Calculated properties

Ba7In10 (R-3m); r2SCAN; net spin moment: 0.03 μB per atom
Co2AuTa4Se12 (C2/m); r²SCAN+rVV10; net spin moment: 0.00 μB per atom
Sr2OsO5 (Pnma); r2SCAN; net spin moment: 0.00 μB per atom
monoclinic CaV5O7 (P21/c, no. 14); r²SCAN+U; net spin moment: 0.00 μB per atom
FeNpO4 (P21/c); r²SCAN+U; net spin moment: 0.00 μB per atom
orthorhombic CdNiSnO4 (Imma, no. 74); r²SCAN+U; net spin moment: 0.00 μB per atom
monoclinic Fe2CrI8 (Cm, no. 8); r²SCAN+U+rVV10; net spin moment: 0.00 μB per atom
monoclinic Ca2Mn2Si2C (C2/m, no. 12); r2SCAN; net spin moment: 0.00 μB per atom
monoclinic AgV2Cl8 (C2/m, no. 12); r²SCAN+U+rVV10; net spin moment: 0.27 μB per atom
rhombohedral Li8LuO6 (R-3, no. 148); r2SCAN; net spin moment: 0.07 μB per atom
hexagonal CoNi3 (P63/mmc, no. 194); r2SCAN; net spin moment: 1.05 μB per atom; vs measured: CoNi3 (alloy, Fm-3m): saturation moment per atom = 0.9625 μB (magnetic induction)
Mo2CoIr5 (Amm2); r2SCAN; net spin moment: 0.00 μB per atom